PtZn3 (space group I4/mmm) by DFT-r2SCAN => volume 13.9 Å³ per atom
CsAu (space group Fm-3m) by DFT-HSE06 => volume 52.0 Å³ per atom; vs expt.: CsAu (Pm-3m): volume 38.71 Å³/atom (diffraction)